Calculations on orthorhombic ordered Mg0.4Zn0.6O (space group Imm2) (under biaxial strain of -0.75% in the (001) plane) with PBEsol yield a maximum first-shell Mg–neighbour separation r_max of 1.969 Å and an out-of-plane strain normal to (001) of 1.159 %.
Calculations on orthorhombic SbI4 (space group Imma) with PBE+D3(BJ) yield a volume of 38.5 Å³/atom.
Calculations on In2B3As5 (space group Fmm2) (at 0.5 GPa) with rev-vdW-DF2 (remark: doubtful) yield a density of electronic states g(E) within roughly 0.2 eV on either side of the Fermi level of 0.112 states/eV per atom.
Calculations on monoclinic Si5Ge7 (space group C2) with PBEsol (remark: doubtful) yield a conduction-band effective mass of 0.16 m₀.
Calculations on HgMgSe2 (space group P3m1) with WC yield a calculated band-gap energy of 0.20 eV.
Calculations on a sheet of HfSSe (-0.8% uniaxial strain along a shortest lattice vector) with SCAN yield an ionization potential (IP) of 5.91 eV.
With LDA, we obtain for tetragonal Sn2Zn2Se3Te (space group P4/mmm) a c33 of 130.2 GPa, a c44 of 20.80 GPa, a Poisson's ratio (Voigt–Reuss–Hill average) of 0.293, an aggregate compressional wave velocity VP of 4.048 km s⁻¹, a polycrystalline transverse sound velocity of 2.189 km s⁻¹ and a Debye temperature derived from elastic moduli of 255.9 K.
With rev-vdW-DF2, we obtain for trigonal Ga3AlN3Sb (space group P3m1) (under biaxial strain of +3% in the (0001) plane) an out-of-plane strain normal to (0001) of -0.834 %.
Calculations on zinc-blende cadmium(II) selenide (space group F-43m) with optB88-vdW yield a K0 of 50 GPa. When CdSe (wurtzite, P63mc) is measured, the bulk modulus is 53 GPa.
Calculations on TiWAs2 (space group Imm2) (+1% biaxial strain in the (010) plane) with optB88-vdW yield a volume of 17.1 Å³/atom.
With PET-OMat-S (machine-learned potential), we obtain for hexagonal Ge3C (space group P-6m2) (remark: without LO-TO splitting) a maximum zone-center phonon frequency (no LO-TO splitting) of 727 cm^-1.
Calculations on triclinic La4LuSc3O12 (lanthanum lutetium scandium oxide) (space group P-1) with r2SCAN yield a maximum first-shell Sc–neighbour separation r_max of 2.154 Å.